Simulation summary

1. tetragonal Li4SrN2(110) surface (space group I41/amd, tetragonal), 5.4 Å film: vdW-DF-cx electron affinity χ 2.3 eV
2. rhombohedral GeSb2SeTe3 (space group R3m, rhombohedral), two-dimensional (2D) nanosheet, 2 layers: DFT (LDA) (remark: doubtful) work function Φ 5.4 eV
3. Zn4S3O (space group P-43m): DFT-PBE Hill shear modulus 34.12 GPa, Young's modulus E in the Hill approximation 89.69 GPa, formation energy referenced to the F-43m phases of ZnO and ZnS 68.97 meV/atom, polycrystalline Poisson's ratio ν (Hill average) 0.314, longitudinal wave speed c_L in a polycrystal 5.399 km s⁻¹, transverse elastic wave velocity in the polycrystal 2.810 km s⁻¹
4. dibismuth tritelluride, two-dimensional (2D) nanosheet: HSE06@PBE calculated E_g 1.5 eV
5. zirconium(IV) selenide, two-dimensional (2D) nanosheet: DFT-PBEsol ionization energy 6.3 eV
6. L12 Fe3Ge(111) surface, 6.3 Å film: DFT (LDA) (remark: doubtful) electronic DOS in a window of about ±0.2 eV centered on the Fermi energy 0.782 states/eV per atom, degree of spin polarisation around E_F -54.97 %
7. HfO2 (space group Pca21), (100) surface, 7.9 Å film: DFT-r2SCAN ionization energy 7.4 eV
8. monoclinic Nb2Mo2SeS5 (space group Pm, monoclinic): DFT-PBE V/N 18 Å^3/atom
9. tetragonal InSi2TaO8 (space group I-4m2, tetragonal), point defect Ti_In, 1 in 4: DFT-PBEsol total spin moment per cell 1 μ_B, maximum site-projected spin moment 0.928 μ_B
10. tetragonal Ti4AgCu (space group P4/mmm, tetragonal): DFT-PBEsol V/N 16 Å^3/atom
11. monoclinic ordered SnS0.5Se1.5 (space group C2/m, monoclinic), two-dimensional (2D) nanosheet, 2 layers: PBE+D3(BJ) calculated E_g 0.7 eV
12. trigonal ordered ZnSe0.5Te0.5(11-20) surface (space group P3m1, trigonal), 4.1 Å film: RPBE electron affinity χ 2.7 eV
13. alpha-zirconium monosilicide (space group Pnma, orthorhombic): DFT-PBEsol a-axis length 6.942 angstrom, unit cell dimension b 3.771 angstrom, lattice parameter c 5.275 angstrom, crystal density 5.738 g/cm³, average nearest-neighbor distance ⟨d_NN⟩ 2.586 angstrom, shortest interatomic contact 2.455 angstrom; vs observed: a = 6.993, b = 3.784, c = 5.3 Å (powder, Debye-Scherrer XRD, on the paper's own axes), density 5.65 g/cm³ (FeB type, x-ray)
14. monoclinic In2Ga2Se3Te (space group Pm, monoclinic): PBE+D3(BJ) (remark: doubtful: the gap is so narrow that the bands may be inverted) electron effective mass 0.08 m₀
15. monoclinic ordered Zr0.25Ti0.75N (space group C2/m, monoclinic): DFT-PBE formation energy per atom -1.8 eV atom⁻¹
16. CdHg2Te3, (010)-oriented film, about 14 Å thick ({110} on the underlying cubic axes), with S for the outermost Te: DFT-PBEsol average nearest-neighbor distance ⟨d_NN⟩ 2.663 angstrom, thickness t measured between outermost atomic centres 11.02 angstrom, minimum distance d_min from a substitution site to any atom in the rest of the slab 2.506 angstrom
17. gallium monotelluride, two-dimensional (2D) nanosheet: DFT-PBE ionization energy 5.3 eV
18. orthorhombic disodium acetylide (space group Immm, orthorhombic): DFT-PBEsol V/N 17 Å^3/atom; vs observed: volume 18.05 Å³/atom (diffraction)
19. monoclinic ordered GaTe0.5Se0.5 (space group Cm, monoclinic), neutral point defect V_Te (site 2 of 3), 36-atom cell, from the pure elements: PBE+D3(BJ) defect formation enthalpy ΔH_f 2.3 eV
20. trigonal Al5InSb6(10-10) surface (space group P31m, trigonal), 6.5 Å film: DFT (LDA) electron affinity χ 4.7 eV
21. monoclinic LaCu2InO4(010) surface (space group C2/m, monoclinic), 9.1 Å film: DFT-r2SCAN electron affinity χ 2.4 eV
22. tetragonal ordered Zr0.5Ti0.5O2(100) surface (space group I-4m2, tetragonal), 5.9 Å film: HSEsol calculated E_g 4.1 eV; vs observed: bulk Zr0.5Ti0.5O2 (alloy, Pbcn): band gap 3.65 eV (diffuse reflectance at room temperature)
23. α-tin(II) oxide (space group P4/nmm, tetragonal), neutral point defect V_Sn, 32-atom cell, Sn-rich: vdW-DF-C09 (remark: doubtful: it includes the strain energy of another functional's geometry) defect formation enthalpy ΔH_f 2.8 eV
24. rhombohedral tetraaluminium tricarbide(10-11) surface, 8.7 Å film: SevenNet-0+D3(BJ) (machine-learned potential) surface energy 1.9 J/m2